DFT results

We ran vdW-DF2 on a (100)-cut slab of TiSe (titanium(II) selenide) (about 10 Å thick, with B for the outermost Se) and found that its theoretical band-gap energy is 0.00 eV.
When Ru₄Cu₃Ag (R3̄m) is calculated with PET-OMAD-S (machine-learned potential), the bulk modulus B_0 is 228 GPa.
We ran PW91 on a nanosheet of ZnBi₂Te₄ (R3̄m) (2 layers) and found that its electron affinity (EA) is 4.47 eV.
We ran DFT (PBEsol) on a (010)-cut slab of Ga₂Se₃ (digallium triselenide) (about 12 Å thick, with S for the outermost Se) and found that its ionization potential (IP) is 5.46 eV.
We ran DFT (PBE) on the (112̄0) ilmenite-type magnesium metagermanate surface (9.8 Å film) and found that its ionization potential (IP) is 6.91 eV.
When the (100) MnP-type nickel monogermanide surface (10.6 Å film) is calculated with DFT (PBEsol), the density of states within about 0.2 eV of the Fermi energy is 0.451 states/eV per atom.
When AuAg₉In₂ (P4/mmm) is calculated with r2SCAN meta-GGA, the density of states within about 0.4 eV of the Fermi energy is 0.282 states/eV per atom.
We ran PBE+D3(BJ) on a nanosheet of SnSSe (P2₁/m) (2 layers) and found that its ionization potential (IP) is 6.04 eV.
We ran DFT (PBE) on the (112̄0) ordered Cd₀.₅Zn₀.₅S surface (R3m) (7.9 Å film) and found that its electron affinity (EA) is 3.98 eV.
We ran DFT-LDA on a nanosheet of WMoS₂Se₂ (Pm) (1 layer) (remark: doubtful) and found that its hole effective mass (harmonic mean over directions) is 0.586 m_e.
We ran DFT (PBE) on the (100) surface of Ti2GeSi3 (C2) (4.2 Å film) and found that its density of states within about 0.2 eV of the Fermi energy is 0.618 states/eV per atom.
When the (11-20) surface of ScInAlN3 (P3m1) (7.8 Å film) is calculated with DFT (PBEsol), the surface energy per unit area is 2.28 J/m2.
We ran WC on the (0001) surface of GaAs (gallium(III) arsenide) (R3̄m) (20.0 Å film) and found that its WF is 4.27 eV. Experimentally, GaAs (F-43m) has a work function of 4.7 eV (p-type).
We ran DFT (PBEsol) on a neutral Zn vacancy in HgZnTe2 (R3m) (under +2.4% of biaxial strain in the (0001) plane ({111} on the underlying cubic axes), 28-atom cell) and found that its average outward displacement of the defect's nearest neighbors is -0.061 Å and its maximum host-atom displacement Δr_max is 0.401 Å.
We ran SevenNet-0 (machine-learned potential) on GaAlSb2 (R3m) and found that its heat of formation is -0.17 eV/atom.
When the (112̄0) ordered InP₀.₅Sb₀.₅ surface (P3m1) (4.4 Å film) is calculated with DFT (PBE), the mean nearest-neighbour (NN) spacing is 2.590 Å, the distance between the top and bottom atomic planes of the slab is 3.205 Å and the minimum interatomic distance is 2.514 Å.
When eta2-AlCu is calculated with MACE-MPA-0 (machine-learned potential), the mean atomic volume is 14.0 Å^3/atom. In the lab, AlCu (C2/m) shows a volume of 14.03 Å³/atom (diffraction).
When the (112̄0) SnCdSeTe surface (R3m) (8.5 Å film) is calculated with DFT (PBEsol), the theoretical direct gap E_g,dir is 1.002 eV.
When the (010) surface of Ge4Si3C (Cm) (9.4 Å film) is calculated with DFT (PBEsol), the electron affinity (EA) is 4.63 eV.
When a nanosheet of Bi₂Sb₂SeTe₅ is calculated with DFT (PBEsol), the electron affinity (EA) is 4.50 eV.
We ran LDA (VWN) on BiSbTe₃ (R3m) (remark: doubtful: the gap is so narrow that the bands may be crossed or inverted) and found that its theoretical band-gap energy is 0.05 eV.
We ran DFT (PBEsol) on the (010) RuIrGe₂ surface (Pmn2₁) (5.9 Å film) and found that its density of states within about 0.2 eV of the Fermi energy is 1.214 states/eV per atom.
We ran DFT-LDA on the (110) ordered PbS₀.₄Se₀.₆ surface (C2/m) (8.2 Å film) and found that its ionization potential (IP) is 4.76 eV.
We ran DFT (PBE) on a (110)-cut slab of NbC (niobium(IV) carbide) (about 13 Å thick) and found that its density of states within about 0.2 eV of the Fermi energy is 0.448 states/eV per atom.
When a neutral Si vacancy (site 2 of 5) in ordered Sn₀.₀₆₂₅Ge₀.₀₆₂₅Si₀.₈₇₅ (P4̄2m) (32-atom cell, from the pure elements) is calculated with PET-OMat-S (machine-learned potential), the formation energy is 2.98 eV.
When a P-on-Te substitution in InTe (indium(II) telluride) (P6₃/mmc) (1 in 16) is calculated with r2SCAN+D3(BJ) (remark: doubtful), the substitution energy E_sub is 1.23 eV.
We ran optB88-vdW on the (001) TiGeO₄ surface (P2₁/c) (4.9 Å film) (remark: doubtful: it includes the strain energy of another functional's geometry) and found that its surface energy per unit area is 1.21 J/m2.
We ran PET-OMat-S (machine-learned potential) on the (001) TiIrSi₂ surface (P2₁/m) (18.1 Å film) and found that its surface energy per unit area is 1.82 J/m2.
We ran r2SCAN+SOC on the (101) surface of PdPb2 (I4/mcm) (6.8 Å film) (remark: doubtful: it includes the strain energy of another functional's geometry) and found that its surface energy per unit area is 0.55 J/m2.
When Pd substituting for Ru (next to 8 Ru and 4 Ta) in TaNbRu6 (P4/mmm) (1 in 24) is calculated with PET-OMat-S (machine-learned potential), the substitution energy E_sub is -0.39 eV.
We ran DFT (PBEsol) on ZrTe (zirconium monotelluride) (P6̄m2) and found that its density of states within about 0.4 eV of the Fermi energy is 0.244 states/eV per atom.
We ran PBE+U on ordered Hf₀.₅Ti₀.₅O₂ (I4₁/a) (remark: doubtful: it includes the strain energy of another functional's geometry) and found that its mixing energy relative to HfO₂ and TiO₂ in the P42/nmc structure is -50.53 meV per atom.